PtNi2CuCo4 (P4mm, No. 99) / PBEsol+SOC / mean density of states in a window of roughly ±0.2 eV centred on EF 1.264 states/eV per atom / highest spin magnetic moment among all atomic sites 1.720 μ_B / maximum on-site orbital magnetic moment (absolute value) 0.098 μ_B
CoIn3Sb3 (Fmm2, No. 42) / DFT-PBEsol / ΔHf 0.16 eV/atom
zirconium pentatelluride (ZrTe5) (Cmcm, No. 63) / PET-MAD-S 1.6+D3(BJ) (machine-learned potential) / V/N 33.3 A^3/atom
Na2LiFeH6 (P-3m1, No. 164) / MN15-L / calculated bandgap energy 0.00 eV
Sn4Zn4Se7Te (P3m1, No. 156) / PET-OMat-S (machine-learned potential) (remark: without LO-TO splitting) / highest phonon wavenumber at q = 0 (without LO–TO splitting) 209 cm-1
Sc5PdZn4 (P4/mmm, No. 123) / DFT (r2SCAN) / mean density of states in a window of roughly ±0.2 eV centred on EF 0.741 states/eV per atom
CaAuAs (P-62m, No. 189) / DFT (r2SCAN) / V/N 21.1 A^3/atom
MgLaPd2 (R-3m) / PET-MAD-S 1.6 (machine-learned potential) / compression modulus 62 GPa
bismuth monotelluride (BiTe) (Fm-3m, No. 225), (001) biaxial strain, ε = +0.75% / OFR2 / V/N 33.1 A^3/atom; vs expt.: unstrained BiTe (Fm-3m): volume 33.85 Å³/atom (diffraction)
Na2CdSiSe4 (I-42m, No. 121) / DFT-PBEsol / static dielectric constant κ 8.0
CaCoIn (Pnma, No. 62), under 1.5 GPa pressure / r2SCAN+SOC / mean density of states in a window of roughly ±0.4 eV centred on EF 0.947 states/eV per atom
ScCo5 (P6/mmm, No. 191) / DFT (LDA) / mean density of states in a window of roughly ±0.2 eV centred on EF 1.809 states/eV per atom / degree of spin polarisation around EF -54.51 % / highest spin magnetic moment among all atomic sites 1.308 μ_B